Calculated properties

r2SCAN+rVV10 run on triclinic Na8CdPdSc4O12 [P-1, no. 2] finished: V/N = 12.3 A^3/atom
r2SCAN+rVV10 run on rhombohedral HfGeS3 [R3c, no. 161] finished: V/N = 21.7 A^3/atom
r²SCAN run on trigonal TaFeCo4 [P3m1, no. 156] finished: V/N = 12.3 A^3/atom
r²SCAN run on ZnAl2SnSb4 [I-4] finished: V/N = 30.4 A^3/atom
r2SCAN+rVV10 run on Rb8In27Sb19 [R3] finished: V/N = 34.5 A^3/atom
r2SCAN+rVV10 run on Ti4GeN3 [P63/mmc] finished: V/N = 11.0 A^3/atom
r²SCAN run on rock-salt CaTe [Fm-3m] finished: V/N = 32.5 A^3/atom; vs measured: volume = 31.93 Å³/atom (diffraction)
HSE run on AgZn2BO4 [I-42m] finished: V/N = 10.5 A^3/atom
r²SCAN run on hexagonal ScGaS3 [P61, no. 169] finished: V/N = 23.8 A^3/atom
r²SCAN run on triclinic Ba4Pb2Mg11F34 [P-1, no. 2] finished: V/N = 13.0 A^3/atom
r²SCAN run on monoclinic LiHoMgWN4 [Pc, no. 7] finished: V/N = 13.5 A^3/atom
r2SCAN+rVV10 run on tetragonal LiIrSn4 [I4/mcm, no. 140] finished: V/N = 20.5 A^3/atom; vs measured: volume = 20.21 Å³/atom (diffraction)
r2SCAN+rVV10 run on rhombohedral LiCuMo2N4 [R3m, no. 160] finished: V/N = 9.8 A^3/atom
r²SCAN run on Fe3GaAl [R-3m] finished: V/N = 13.7 A^3/atom
r²SCAN run on MgTeO4 [Cmmm] finished: V/N = 11.1 A^3/atom
r²SCAN run on neodymium aluminum garnet (Nd3Al5O12) finished: V/N = 11.5 A^3/atom